Simulation summary

In the lab, V2MoO8 (Cmm2) shows a volume of 13.18 Å³/atom (diffraction).
Q: What does r²SCAN+rVV10 give for V2MoO8 (Cm)?
A: The volume per atom is 12.9 Å^3/atom.

In the lab, MgSO4·H2O (C2/c) shows a volume of 9.89 Å³/atom (diffraction).
Q: What does r2SCAN meta-GGA give for kieserite (MgSO4·H2O)?
A: The volume per atom is 9.9 Å^3/atom.

As measured, BaAg2SnSe4 (I222) has a volume of 27.81 Å³/atom (298 K, diffraction).
Task: estimate the r²SCAN+rVV10 result for BaAg2SnSe4 (I222).
Answer: volume per atom 27.8 Å^3/atom

In experiments on AgBiP2S6 (P-1), the volume is 21.67 Å³/atom (293 K, diffraction).
Task: estimate the r²SCAN+rVV10 result for AgBiP2S6 (P-1).
Answer: volume per atom 21.9 Å^3/atom

Task: estimate the r2SCAN meta-GGA result for La3MnAlS7 (P6_3).
Answer: volume per atom 23.0 Å^3/atom

Task: estimate the r2SCAN meta-GGA result for Ag2Zn2F7 (Fd-3m).
Answer: volume per atom 12.7 Å^3/atom

Task: estimate the r2SCAN meta-GGA result for SrYbSi4N7 (P6_3mc).
Answer: volume per atom 11.6 Å^3/atom

Task: estimate the r2SCAN meta-GGA result for Tb2OS2 (P2_1/c).
Answer: volume per atom 19.5 Å^3/atom

Task: estimate the r2SCAN meta-GGA result for NaLa(CO3)2 (Pmc2_1).
Answer: volume per atom 12.0 Å^3/atom

Q: What does r²SCAN+U give for Sr2FePdO6 (R-3)?
A: The volume per atom is 12.1 Å^3/atom.

Measurements on Ti2CuSb3 (P-4m2) find a volume of 22.18 Å³/atom (diffraction).
Task: estimate the r2SCAN meta-GGA result for Ti2CuSb3 (P-4m2).
Answer: volume per atom 19.8 Å^3/atom

Task: estimate the r²SCAN+rVV10 result for Ag3(PF6)F2 (C222).
Answer: volume per atom 14.9 Å^3/atom

Experiment gives YbGa (P4/mmm) a volume of 22.97 Å³/atom (diffraction).
Q: What does r2SCAN meta-GGA give for YbGa (Pm-3m)?
A: The volume per atom is 22.6 Å^3/atom.

Task: estimate the r2SCAN meta-GGA result for promethium oxide (P-3m1).
Answer: volume per atom 15.1 Å^3/atom

Q: What does r2SCAN meta-GGA give for YbPd2Ge2 (I4/mmm)?
A: The volume per atom is 18.3 Å^3/atom.

Task: estimate the r2SCAN meta-GGA result for layered LiRhO2.
Answer: volume per atom 9.4 Å^3/atom